GdMg in P4/mmm was studied in r2SCAN+rVV10, where its formation energy per atom equals -0.09 eV/atom.
Within r2SCAN linear response, mean field, CuMnWS₄ in P4̄2c (transition: Néel) is found to have a T_N^MFA (linear response) of 489 K.
Within r2SCAN+U, Li₅Ni₂O₂F₅ in I4/mmm is found to have a calculated band gap Eg of 3.56 eV.
Within the RPA on the volume (on PBEsol's orbitals), Cu2ZnB2S5 in P1 is found to have a RPA equilibrium volume of 15.18 A^3/atom.
Within r2SCAN+U, AlCrWO₆ in P4₂nm is found to have a D_calc of 6.62 g/cc and a decomposition energy ΔEd (compound minus competing phases) of 2 meV/atom.
LiYMgNiAl₂ in Cmcm was studied in DFT (PBE), where its total magnetic moment per atom equals 0.00 μB per atom.
Within DFT (r2SCAN), K₂RhS₂ in Immm is found to have a maximum local magnetic moment of 0.50 μB, a μ_0M_s of 0.00 T and an energetic preference for ferromagnetism over the lowest-lying alternative ordering of -1 meV per magnetic atom.
Within r2SCAN+U, Cu2CrO5 in I41/a is found to have a formation energy per atom of -1.18 eV/atom.
Within evGW0 from r2SCAN, LiF·2H2O in Pna21 is found to have a minimum direct band gap (evGW0) of 11.54 eV.
Within DFT (r2SCAN), LaLu₂AcTe₆ in Amm2 is found to have a total magnetic moment per atom of 0.00 μB per atom.
Within DFT (r2SCAN), Ti₄N in C2/m is found to have a D_calc of 4.71 g/cc, an E_coh per atom of 5.57 eV/atom and a D(EF) of 0.48 per eV per atom.
LaRh4Si4 in I422 was studied in DFT (r2SCAN), where its formation energy per atom equals -0.79 eV/atom.
Li₃Ni₂RhO₆ in C2 was studied in r2SCAN+U, where its calculated band gap Eg equals 0.00 eV.
Within r2SCAN+U, KMn₂CrO₆ in Cmcm (remark: the magnetic order is undecided) is found to have a maximum local magnetic moment of 2.74 μB, a μ_0M_s of 0.76 T and an energetic preference for ferromagnetism over the lowest-lying alternative ordering of 0.0 meV per magnetic atom.
Ni3TeO6 in R-3 was studied in DFT (r2SCAN), where its modulus of rigidity equals 86 GPa and its elastic modulus equals 223 GPa.
YZr₃C₃N in P4/mmm was studied in DFT (r2SCAN), where its modulus of rigidity equals 160.9 GPa and its elastic modulus equals 384 GPa.
Within DFT (r2SCAN), quaternary Heusler MnFeCoSi is found to have a D_calc of 7.63 g/cc, a decomposition energy ΔEd (compound minus competing phases) of 69 meV/atom, an E_coh per atom of 4.63 eV/atom and a D(EF) of 0.30 per eV per atom.
Li2AgBi in F-43m was studied in hybrid DFT (HSE06), where its total magnetic moment per atom equals 0.00 μB per atom.
Li2ThF6 in P321 was studied in PBE0, where its calculated band gap Eg equals 10.11 eV.
Mg₇Bi₄Te in R3̄m was studied in r2SCAN+rVV10, where its formation energy per atom equals -0.40 eV/atom.
Mn₂OCl₂ in I4̄m2 was studied in r2SCAN+U+rVV10, where its formation energy per atom equals -1.67 eV/atom.
Within DFT (PBE), RbVO₂ in I4̄2d is found to have a D_calc of 4.02 g/cc, a decomposition energy ΔEd (compound minus competing phases) of 185 meV/atom, an E_coh per atom of 5.02 eV/atom and a D(EF) of 0.29 per eV per atom.
NiAu2Zn in P4/mmm was studied in DFT (r2SCAN), where its modulus of rigidity equals 46 GPa and its elastic modulus equals 127 GPa.
Within r2SCANh, MgAlPSe in Pmn2₁ is found to have a calculated minimum direct band gap of 3.32 eV, a D_calc of 2.90 g/cc and a decomposition energy ΔEd (compound minus competing phases) of 77 meV/atom.
Within hybrid DFT (HSE06), lithium orthotantalate in I4̄3m is found to have a calculated band gap Eg of 6.14 eV. Experimentally, Li3TaO4 (alloy, Fm-3m) has a band gap of 4.65 eV.
MnNi₄Be₂Bi in P4/nmm was studied in r2SCAN+rVV10, where its total magnetic moment per atom equals 0.00 μB per atom.
Ca3TeO6 in R3 was studied in hybrid DFT (HSE06), where its calculated minimum direct band gap equals 5.56 eV.
Ni₂TiSn in Fm3̄m was studied in DFT (r2SCAN), where its total magnetic moment per atom equals 0.00 μB per atom.
Within DFT (PBE), La₅Sn₃ in P6₃/mcm is found to have a formation energy per atom of -0.69 eV/atom.
Within r2SCAN+U, Cs₃Fe₂W₉O₃₀ in P1 is found to have a D_calc of 6.50 g/cc and a decomposition energy ΔEd (compound minus competing phases) of 37 meV/atom.
MoSCl₃ in C2/c was studied in r2SCAN+U+rVV10, where its volume per atom equals 24.0 A^3/atom. Experiment gives MoSCl3 (C2/c) a volume of 23.46 Å³/atom (293 K, diffraction).
MgGa₄ in Immm was studied in DFT (PBE), where its formation energy per atom equals -0.04 eV/atom.